Simulation summary

Calculations on Mn₂CoNi (Pmmm) with PBE (remark: doubtful: the average over energy may be far from the value at the Fermi level itself, and can even change the other way) yield a D(E) averaged from about 0.4 eV below to about 0.4 eV above EF of 1.291 states/eV per atom and a spin polarization around the Fermi energy of -0.87 %.

Calculations on ordered Zr₀.₅Hf₀.₅O₂ (P-3m1) (on the lattice of ZrTiO4) with LDA yield a calculated energy gap of 4.09 eV.

With LAK, we obtain for a sheet of ordered W₀.₂₅Mo₀.₇₅S₀.₂₅Se₁.₇₅ (+1% biaxial strain in its plane) an energy relative to the unstrained structure of 2.630 meV per atom and an average in-plane stress (tensile positive) of 1.392 N/m.

When PbTiO3 (Pm-3m) is measured, the C11 is 234 GPa (cubic paraelectric, 783 K) and the C44 is 62 GPa (cubic paraelectric, 783 K). When PbTiO3 (P4mm) is measured, the Young's modulus is 81 GPa (298 K). Calculations on cubic lead titanate (Pm-3m) with PBEsol yield a Voigt–Reuss–Hill shear modulus of 98.77 GPa, a VRH Young's modulus of 252.6 GPa, a c11 of 318.1 GPa, a c12 of 125.9 GPa and a c44 of 100.6 GPa.

Calculations on HfWO₅ (Cm) with PBE (remark: doubtful) yield an electron effective mass of 0.68 m₀.

In the lab, NaBr (rock-salt, Fm-3m) at ambient pressure shows a band gap of 7.5 eV (approximate). With PBE0@PBE, we obtain for B1 sodium bromide (at 3 GPa) a calculated energy gap of 6.48 eV.

With r2SCAN, we obtain for In2GaAlO6 (P-6m2) a calculated energy gap of 2.51 eV.

With revPBE+D3(BJ), we obtain for Cd5Se4Te (I-4m2) a bulk modulus of 48 GPa.

Calculations on In₆Se₅S (Cm) with r2SCAN+D3(BJ) yield a V/N of 29.1 Å³/atom.

With PBEsol, we obtain for Ag₂GaFeTe₄ (I-4) a D(E) averaged from about 0.2 eV below to about 0.2 eV above EF of 0.641 states/eV per atom, a spin polarization around the Fermi energy of -12.73 % and a maximum local spin moment of 2.752 μB.

With GW (G0W0@PBEsol), we obtain for TiSiC₂ (P6₃mc) (+3% biaxial strain in the (0001) plane) a calculated energy gap of 1.76 eV.

Calculations on ordered Cd₀.₅Zn₀.₅S₀.₅Se₀.₅ (P3m1) (-2.4% uniaxial strain along [0001], other dimensions held) with r2SCAN yield a minimum optical phonon frequency ω_min at the Γ point (imaginary modes negative) of 41.64 cm^-1.

With PBEsol, we obtain for AuBiTeSe (R3m) a ρ of 10.00 g/cm³, an average nearest-neighbor distance ⟨dNN⟩ of 2.871 Å, a unit cell dimension a of 4.224 Å, a lattice constant c of 19.74 Å and a mean distance between the tellurium site and the 6 closest atoms of 2.996 Å.

Calculations on Sr4Mn2V2O9 (Fmmm) with PBE+U yield a maximum local spin moment of 4.300 μB.

Calculations on ordered MgTe₀.₅Se₀.₅ (P-6m2) with PET-OMat-S (machine-learned potential) yield a ΔHf of -0.99 eV/atom.

Calculations on ordered InP₀.₄As₀.₆ (Imm2) (-1% biaxial strain in the (010) plane) with PBE yield a distance from In to its farthest first-shell neighbor of 2.670 Å and an out-of-plane strain normal to (010) of 0.685 %.

With WC, we obtain for Ni₂AsBr (P-4m2) a ΔHf of 0.08 eV/atom.

With LDA, we obtain for H₂PbCo₂As₂O₁₀ (C2/m) (remark: doubtful: it includes the strain energy of another functional's geometry) a ΔHf of -1.32 eV/atom.

With LAK, we obtain for MoMn (R-3m) (remark: not the ground state) a magnetic moment per atom of 1.26 μ_B/atom.

With PBEsol, we obtain for Cd₂ZnSeTe₂ (P3m1) (+0.75% biaxial strain in the (0001) plane) an electron effective mass of 0.05 m₀.

Calculations on GeSi₂O₆ (C2) (-1% biaxial strain in the (001) plane) with PBE yield an electron effective mass of 0.54 m₀.

Calculations on KYTi₂O₆ (Amm2) with LAK yield a calculated minimum vertical band gap of 3.122 eV.

With AM05, we obtain for Mo₈N₅ (P-4m2) (on the lattice of Ti8N5) a D(E) averaged from about 0.4 eV below to about 0.4 eV above EF of 0.591 states/eV per atom.

Calculations on NbS₂Cl₂ (C2/m) (-3.6% uniaxial strain along [001]) with PBE+D3(BJ) (remark: doubtful) yield an electron effective mass of 1.38 m₀.

Experimentally, Ga0.5Al1.5O3 (alloy, R-3c) has a band gap of 7.88 eV (film, XPS energy-loss onset). With PW91, we obtain for ordered Ga₀.₅Al₁.₅O₃ (R3) a calculated minimum vertical band gap of 4.628 eV.

Calculations on Ti₆Co₃Al₇ (Pmm2) with PBEsol yield a magnetic moment per atom of 0.00 μ_B/atom.

With r2SCAN, we obtain for C14 Laves phase TiFe₂ (P6₃/mmc) (+3.6% uniaxial strain along [0001]) (remark: doubtful) a magnetic moment per atom of 1.13 μ_B/atom.

Calculations on RuCoSnAl (P4mm) (+1% biaxial strain in the (001) plane) with CHGNet 0.3.0 (machine-learned potential) yield a V/N of 14.5 Å³/atom.

Calculations on PtCu₂ (C2/m) (+3% biaxial strain in the (001) plane) with PBE yield a D(E) averaged from about 0.2 eV below to about 0.2 eV above EF of 0.435 states/eV per atom, an energy relative to the unstrained structure of 16.95 meV per atom and a mean in-plane normal stress in the tension-positive convention of 6.840 GPa.

Calculations on SrAl₂TiO₆ (P4/mmm) (on the lattice of SrAl2PbO6) with LDA yield a calculated minimum vertical band gap of 0.723 eV.

With PET-OMAD-S (machine-learned potential), we obtain for TaNb3N4 (P3m1) a bulk modulus of 304 GPa.

With LAK, we obtain for ordered Zr₀.₂₅Ti₀.₇₅Si (Pm) a D(E) averaged from about 0.2 eV below to about 0.2 eV above EF of 0.276 states/eV per atom.